DFT results

[DFT (r2SCAN)] HfNi [Pnma, no. 62]: formation enthalpy = -0.5 eV/atom [expt.: HfNi (Cmcm): formation enthalpy = -96.6 kJ/mol, or -0.5006 eV/atom (298 K, direct synthesis calorimetry)]
[hybrid DFT (HSE06)] AlF5Mg [Cm, no. 8]: formation enthalpy = -3.6 eV/atom
[r2SCAN+U] Ni2(PO4)F [C2/m]: formation enthalpy = -2.0 eV/atom
[r2SCAN+rVV10] vanadium(V) oxide (V2O5) [Pnma, no. 62]: formation enthalpy = -2.5 eV/atom [expt.: V2O5 (Pmmn): formation enthalpy = -370.6 kcal/mol (298.15 K)]
[DFT-PBE] lithium fluoroborate (LiBF4) [I41/amd, no. 141]: formation enthalpy = -2.9 eV/atom [expt.: LiBF4 (P3121): formation enthalpy = -1839 kJ/mol (298 K, reaction calorimetry)]
[DFT (r2SCAN)] CuPbZr6 [Fm-3m, no. 225]: formation enthalpy = -0.1 eV/atom
[DFT (r2SCAN)] F6KNaTi [P4/nmm, no. 129]: formation enthalpy = -3.5 eV/atom
[DFT (r2SCAN)] AlFe8Rh3 [Pmmm, no. 47]: formation enthalpy = -0.3 eV/atom